Calculated properties

At the LDA level, RbTiSe2 (C2/c, No. 15) (remark: doubtful: it includes the strain energy of another functional's geometry) shows a formation energy of -1.2 eV/atom.
According to r²SCAN, CuHg2GaTe4 (I-42m, No. 121) has a formation energy of -0.3 eV/atom.
According to r²SCAN, PdPt5Cu4 (P2/m, No. 10) (remark: doubtful: it includes the strain energy of another functional's geometry) has a formation energy of -0.1 eV/atom.
At the PET-MAD-S 1.6 (machine-learned potential) level, CsBH4 (cesium tetrahydridoborate) (F-43m, No. 216) shows a formation energy of -0.4 eV/atom. As measured, CsBH4 (Fm-3m) has a formation enthalpy of -264 kJ/mol (298 K).
According to r²SCAN, Hf2Ta4Si3Ge (Amm2, No. 38) has a formation energy of -0.6 eV/atom.
At the mBEEF level, Ti4RuAg (P4/mmm, No. 123) (remark: doubtful: it includes the strain energy of another functional's geometry) shows a formation energy of -0.3 eV/atom.
At the mBEEF level, Cd4HgSe5 (I-4m2, No. 119) (remark: doubtful: it includes the strain energy of another functional's geometry) shows a formation energy of -0.6 eV/atom.
According to GGA-PBEsol, TiCu3 (P63/mmc, No. 194) has a formation energy of 0.0 eV/atom.
At the r²SCAN level, Cu2STe (I-42d, No. 122) shows a formation energy of -0.2 eV/atom.
According to GGA-PBEsol, B20 PdGa has a formation energy of -0.7 eV/atom. Experimentally, it has a formation enthalpy of -143 kJ/mol (give or take 0.024, by high-temperature direct synthesis calorimetry).
At the GGA-PBEsol level, Sr2Pb4TeSe5 (C2) shows a formation energy of -1.0 eV/atom.
According to PET-OMat-S (machine-learned potential), Y4Co3Ga (Pmm2, No. 25) has a formation energy of -0.3 eV/atom.